DFT results

compound, symmetry, case, theory, remark, result, experiment
hexagonal MoSeTe, P6̄m2, +0.5% biaxial strain in the (0001) plane, r²SCAN+rVV10, -, theoretical Eg^dir 0.660 eV, -
monoclinic ordered Mg₀.₅Zn₀.₅O, C2/m, +1% uniaxial strain along [010], rev-vdW-DF2, -, theoretical Eg^dir 1.895 eV, "Mg0.5Zn0.5O (alloy, P63mc): band gap 4.5 eV (film)"
tetragonal PtSe, P4₂/mmc, on the lattice of PtS, PBEsol, without LO-TO splitting, highest-frequency Γ mode without LO–TO splitting 369 1/cm, -
monoclinic TaCrTe₄, P2/m, -, rev-vdW-DF2, -, atomic volume 26.6 Å³ per atom, -
rhombohedral Nb₂TiZrN₄, R3m, -1% biaxial strain in the (0001) plane, MS2, -, D(E) averaged from about 0.2 eV below to about 0.2 eV above EF 0.406 states/eV per atom, -
α-CsCl, Pm-3m, -0.5% biaxial strain in the (111) plane, PW91, -, strain energy 0.274 meV atom⁻¹; direction-averaged in-plane stress σip (positive for tension) -0.111 GPa, -
Si4CGe3, Amm2, +0.8% uniaxial strain along [010], PBEsol, -, atomic volume 18.3 Å³ per atom, -
cubic SiO₂, P2₁3, -, PBEsol, -, a-axis lattice constant 7.174 Å; ρ 2.162 g/cm^3; ⟨dNN⟩ 1.615 Å; minimum Si–neighbor distance d_min 1.609 Å, "a = 7.16 Å (β-cristobalite); SiO2 (amorphous, fused quartz glass): density 2.2 g/cm³ (293 K)"
BiSbTe₃, -, sheet, PET-MAD-S 1.6+D3(BJ) (machine-learned potential), -, min. optical phonon freq. at Γ (imag. as negative) 41.62 1/cm, -
hexagonal ReVS₄, P6̄m2, -, rev-vdW-DF2, -, D(E) averaged from about 0.2 eV below to about 0.2 eV above EF 0.957 states/eV per atom, -
monoclinic CrMo₅W₂N₈, Pm, -2% uniaxial strain along [010], PBE, -, D(E) averaged from about 0.4 eV below to about 0.4 eV above EF 0.427 states/eV per atom, -
CaFeGa9, P63/mmc, -, PBE, -, atomic volume 18.2 Å³ per atom, -
hexagonal MoTaSe₄, P6̄m2, -, rev-vdW-DF2, -, formation energy per atom -0.73 eV atom⁻¹, -
orthorhombic WZrSi₂, Pmmm, -, PBEsol, -, ρ 8.736 g/cm^3; ⟨dNN⟩ 2.625 Å; a-axis lattice constant 3.474 Å; lattice constant b 3.936 Å; unit cell dimension c 4.605 Å; avg. NN distance at the W site (12 neighbors) 2.846 Å, -
L12 Al₃Ti, Pm3̄m, -, PBEsol, without LO-TO splitting, highest-frequency Γ mode without LO–TO splitting 353 1/cm, -
tetragonal CuNi₃, I4/mmm, +3% uniaxial strain along [110], PBE, -, a-axis lattice constant 3.605 Å; unit cell dimension c 6.923 Å; ρ 8.850 g/cm^3; ⟨dNN⟩ 2.499 Å; distance from nickel to the closest atom in its first coordination shell 2.499 Å; longest Ni–neighbour distance in the first coordination sphere 2.584 Å, -
hexagonal ordered W₀.₁₂₅Mo₀.₈₇₅N, P6̄m2, -, PBEsol, -, shear modulus (VRH average) 237.3 GPa; Hill-averaged Young's modulus 590.2 GPa; c11 660.2 GPa; c12 222.9 GPa; c13 222.3 GPa; c33 810.6 GPa, -
tetragonal Nb₂BiK₃O₉, P4mm, -, PBE, doubtful, D(E) averaged from about 0.4 eV below to about 0.4 eV above EF 0.146 states/eV per atom, -
BaSrPt2O6, P-6m2, -, MACE-MPA-0+D3(BJ) (machine-learned potential), -, formation energy per atom -1.61 eV atom⁻¹, -
LiTaO3, P4/mbm, -, PBE, -, atomic volume 11.6 Å³ per atom, "LiTaO3 (R3c): volume 10.57 Å³/atom (293 K, diffraction)"
V2S5, Pmmn, at 1.5 GPa, LDA, -, theoretical band gap 0.35 eV, -
trigonal ordered In₀.₇₅Al₀.₂₅Bi, P3m1, -, PBE, -, theoretical band gap 0.00 eV, -
Cr2SiO4, Fddd, +1.5% uniaxial strain along [001], SevenNet-l3i5 (machine-learned potential), -, strain energy 1.986 meV atom⁻¹; uniaxial stress (tension positive) 3.635 GPa, -
rhombohedral SnPbLa₂O₆, R3̄, -, PBEsol, -, atomic volume 15.9 Å³ per atom, -
monoclinic Ru₃WO₈, C2/m, -, PBEsol, -, D(E) averaged from about 0.4 eV below to about 0.4 eV above EF 0.554 states/eV per atom, -
K5LiSe3, P-62m, -, SevenNet-l3i5 (machine-learned potential), -, formation energy per atom -1.03 eV atom⁻¹, -
hexagonal Th₅Sb₃, P6₃/mcm, -, r²SCAN+D3(BJ)+SOC, doubtful: it includes the strain energy of another functional's geometry, formation energy per atom -0.80 eV atom⁻¹, -
YGaAl2N4, P-42m, -, PET-OMAD-S (machine-learned potential), -, formation energy per atom -1.13 eV atom⁻¹, -
cubic GaCu₃N, Pm3̄m, at 10 GPa, PBEsol, -, atomic volume 11.3 Å³ per atom, -
ordered Mo₀.₅W₀.₅S₂, -, "sheet, +1.5% uniaxial strain in its plane, at right angles to a shortest lattice vector", HSEsol, -, IP 6.30 eV, -
orthorhombic HfYC₄, Pmmm, -1% biaxial strain in the (001) plane, PET-OMat-S (machine-learned potential), -, strain energy 3.747 meV atom⁻¹; direction-averaged in-plane stress σip (positive for tension) -5.954 GPa, -
AuZn3, R-3m, -, PET-OMAD-S (machine-learned potential), -, min. optical phonon freq. at Γ (imag. as negative) 44.16 1/cm, -